chalcopyrite-type CuPN2 ((001) biaxial strain, ε = +2.4%) was studied in MS0, where its cell volume per atom equals 9.7 Å^3/atom.

Within MACE-MPA-0 (machine-learned potential), AuMn3Ta2 [P63/mmc, no. 194] (remark: without LO-TO splitting) is found to have a highest phonon wavenumber at q = 0 (without LO–TO splitting) of 268 1/cm.

Within DFT (PBEsol), Mo5W4Ta [P4/mmm, no. 123] (remark: doubtful: the k-mesh, or the interpolation on it, may be too coarse) is found to have a mean density of states in a window of roughly ±0.2 eV centred on EF of 0.607 states/eV per atom.

C4H6O2 [Fdd2, no. 43] was studied in DFT (r2SCAN), where its average electron effective mass equals 1.59 m_0.

AlIr2Pt3 [Cmmm, no. 65] was studied in DFT (r2SCAN), where its mean density of states in a window of roughly ±0.4 eV centred on EF equals 0.967 states/eV per atom, its G_Hill equals 88.21 GPa, its VRH-averaged elastic modulus E equals 239.1 GPa, its Poisson's ratio (Voigt–Reuss–Hill average) equals 0.355, its vL (polycrystal) equals 4.567 km s⁻¹ and its vt (polycrystal) equals 2.162 km s⁻¹.

Within DFT (r2SCAN), Ga3VMn2 [P4/mmm, no. 123] is found to have a cell volume per atom of 13.8 Å^3/atom.

ReWS3Se [P3m1] was studied in rVV10, where its E_f equals -0.51 eV/atom.

Sc2SbS [R-3m, no. 166] was studied in hybrid DFT (HSE06), where its mean density of states in a window of roughly ±0.2 eV centred on EF equals 0.366 states/eV per atom and its average band velocity magnitude at EF equals 5.878 10⁵ m/s.

Within r2SCANh, orthorhombic-I ZrO2 ((001) biaxial strain, ε = +0.8%) is found to have a calculated minimum direct band gap of 5.251 eV. As measured, unstrained ZrO2 (monoclinic, P21/c) has a smallest direct gap of 5.3 eV (electron energy loss spectroscopy).

Within DFT (r2SCAN), Hf2NiFeO6 [R3, no. 146] is found to have a theoretical density of 8.282 g/cm3, an average nearest-neighbor distance of 2.033 angstrom, a lattice constant a of 5.310 angstrom, a unit cell dimension c of 13.98 angstrom and a mean distance between the hafnium site and the 6 closest atoms of 2.088 angstrom.

Within DFT (PBEsol), Hg5Se4Te [R3m] is found to have an E_f of -0.18 eV/atom.

Within SOGGA, Sn3PbAg2Ca2 [Cm, no. 8] (under 0.5 GPa) is found to have a mean density of states in a window of roughly ±0.2 eV centred on EF of 0.345 states/eV per atom.

MnLi2GeSe4 [I-42m, no. 121] was studied in DFT (PBEsol), where its K0 equals 38 GPa.

Within hybrid DFT (HSE06), NiCo6Ge4 [P3m1, no. 156] (remark: doubtful) is found to have a cell volume per atom of 12.6 Å^3/atom.

MoTiNb2 [P4/mmm, no. 123] (with the lattice vectors of Nb2WMo) was studied in PET-OMat-S (machine-learned potential), where its elastic stiffness constant C44 equals 12.13 GPa, its Poisson's ratio (Voigt–Reuss–Hill average) equals 0.431, its vL (polycrystal) equals 5.007 km s⁻¹, its vt (polycrystal) equals 1.741 km s⁻¹ and its elastic Debye temperature θD equals 229.1 K. When unstrained MoTiNb2 (alloy, Im-3m) is measured, the Debye temperature is 322 K (calorimetric, T^3 term of low-temperature heat capacity).

Within mBEEF, Pd7Ta [I4/mmm, no. 139] is found to have a mean density of states in a window of roughly ±0.2 eV centred on EF of 0.426 states/eV per atom.

Within MS0, Ir3Co4Ru [Pmmm, no. 47] is found to have a net spin moment of 0.56 μ_B/atom.

Pd5Ni4 [Immm] (-1% uniaxial strain along [100]) was studied in DFT (PBEsol), where its net spin moment equals 0.50 μ_B/atom.

In4C3 [R-3m, no. 166] (uniaxial [11-20] strain of +4.5%) was studied in DFT (r2SCAN), where its cell volume per atom equals 17.3 Å^3/atom.

Mg5ZnSe4Te2 [P3m1, no. 156] was studied in hybrid DFT (HSE06), where its E_f equals -1.17 eV/atom.

NbTa4CrSi6 [P2/m, no. 10] was studied in MS1 (remark: doubtful: it includes the strain energy of another functional's geometry), where its E_f equals 0.17 eV/atom.

Cu6Ca2P5 [I4/mmm, no. 139] ((001) biaxial strain, ε = -2.4%) was studied in DFT (PBEsol), where its mean density of states in a window of roughly ±0.4 eV centred on EF equals 0.217 states/eV per atom, its strain energy per atom equals 9.996 meV per atom and its direction-averaged in-plane stress σip (positive for tension) equals -4.451 GPa.

Within WC, ReRbCsO4 [I-4, no. 82] is found to have a net spin moment of 0.14 μ_B/atom.

SrTiO3 [Amm2] was studied in hybrid DFT (HSE06), where its calculated electronic band gap equals 3.28 eV. When SrTiO3 (perovskite, Pm-3m) is measured, the band gap is 3.25 eV (ellipsometry).